DFT results

W2TeSe3, freestanding sheet; r2SCAN (remark: doubtful); EA 3.90 eV
orthorhombic zinc germanium nitride (space group Pna21); LDA; computed direct band gap 1.680 eV [expt.: band gap = 3.2 eV]
nickel (space group Fm-3m); PBE; net magnetic moment μ 0.63 μ_B/atom [expt.: saturation moment per atom = 0.62 μB (fcc)]
Ba2ZrTiO6 (space group Amm2), +1.5% biaxial strain in the (001) plane; rigid-ion Morse (force field) (remark: doubtful); strain energy 6.267 meV per atom; ⟨σ∥⟩ (tension positive) 4.736 GPa
Bi (space group C2/m); PBEsol; DOS within ~0.4 eV of EF 0.544 states/eV per atom
TiMoTe4 (space group P-6m2); PW91 (remark: doubtful: it includes the strain energy of another functional's geometry); E_f -0.43 eV atom⁻¹
CoPdNiSi6 (space group P3m1); MACE-MPA-0 (machine-learned potential); atomic volume 14.2 A^3/atom
FePtLiNi (space group Pmmm); r2SCAN; DOS within ~0.2 eV of EF 0.556 states/eV per atom; ⟨vF⟩ 4.458 10⁵ m/s; spin polarization near the Fermi level -53.73 %; largest atomic spin magnetic moment 3.268 Bohr magnetons
NaCl-type lithium bromide, [001]–[110] shear strain: +1.8%; PBE; lowest zone-centre optic mode frequency (negative when imaginary) 139.9 cm-1; mean clamped-ion dielectric constant 3.414; static refractive index n(0) averaged over directions 1.848 [expt.: unstrained LiBr (Fm-3m): refractive index = 1.784 (at 589.3 nm); unstrained LiBr (NaCl structure, Fm-3m): electronic permittivity = 3.16 (290 K)]
CoNi2Cu2 (space group R3m); r2SCAN; net magnetic moment μ 0.59 μ_B/atom
SnC (space group P63mc); PBE; CBM effective mass 0.07 m₀
DyCo2In7 (space group I4/mmm); PBE; E_f -0.13 eV atom⁻¹
WReSe4 (space group P-6m2), lattice parameters set to WReS4 values; PBE; DOS within ~0.2 eV of EF 0.454 states/eV per atom
antimony tetroxide (space group I41/amd); LAK; atomic volume 15.5 A^3/atom [expt.: SbO2 (Pna21): volume = 12.81 Å³/atom (diffraction)]
CdSiMoO6 (space group P312); HSE06@PBE; computed direct band gap 3.977 eV
Zn2Sc3AlO8 (space group R-3m); SevenNet-0 (machine-learned potential); atomic volume 11.6 A^3/atom
AgCoO4 (space group Amm2); PBEsol; ρ 6.133 g/cm³; average nearest-neighbour interatomic distance 1.927 angstrom; lattice parameter a 4.109 angstrom; lattice constant b 2.838 angstrom; lattice parameter c 10.72 angstrom; ⟨dNN⟩ (Co site, 4-fold coordination) 1.839 angstrom
double perovskite La2CoRuO6; r2SCAN; net magnetic moment μ 0.10 μ_B/atom
BiSb3Te6, sheet; PBEsol; ionization potential 5.05 eV
KLiNb2Se4 (space group P-3m1), ε_[11-20] = +3%, uniaxial; PBEsol; lattice parameter a 3.529 angstrom; lattice parameter c 14.71 angstrom; ρ 5.630 g/cm³; average nearest-neighbour interatomic distance 2.678 angstrom; d_min(K–first shell) 3.177 angstrom; distance from K to its farthest first-shell neighbor 3.628 angstrom
MgGaAlO4 (space group Imma); r2SCAN; computed direct band gap 4.696 eV
MgGeN2 (space group P3m1); PET-MAD-S 1.6 (machine-learned potential); G_Hill 83.70 GPa; Hill Young's modulus EH 208.6 GPa; c11 261.9 GPa; c12 90.48 GPa; c13 53.77 GPa; c33 311.1 GPa
CuO (space group P63mc); PET-OMat-S (machine-learned potential); G_Hill 19.86 GPa; Hill Young's modulus EH 56.80 GPa; c11 152.2 GPa; c12 119.7 GPa; c13 116.0 GPa; c33 237.8 GPa [expt.: CuO (C2/c): shear modulus = 47 GPa (polycrystal, measured elastic data extrapolated to full density), Young's modulus = 125 GPa (polycrystal, measured elastic data extrapolated to full density)]
MgLu2Al (space group Fm-3m); MACE-MPA-0 (machine-learned potential) (remark: without LO-TO splitting); highest optical phonon frequency at Γ 193 cm-1